First-principles data

Ag12Zn3Sn (space group P4/mmm) by r²SCAN -> volume 17.1 Å³/atom
alluaudite-type NaCdIn$_{2}$(PO$_{4}$)$_{3}$ by r²SCAN -> volume 12.8 Å³/atom [lab value: volume 12.70 Å³/atom (diffraction)]
B2 NiIn by r²SCAN -> volume 15.1 Å³/atom
Cs$_{3}$LaPu$_{2}$Te$_{6}$ (space group C2/m) by r2SCAN+rVV10 -> volume 41.5 Å³/atom
Ca3AuAl3 (space group C2/m) by r²SCAN -> volume 25.4 Å³/atom
LuNi$_{7}$O$_{12}$ (space group Im$\bar{3}$) by r2SCAN+U -> volume 9.2 Å³/atom
KLi6RhO6 (space group R-3m) by r²SCAN -> volume 9.7 Å³/atom
ScFeC$_{2}$ (space group Amm2) by r²SCAN -> volume 10.6 Å³/atom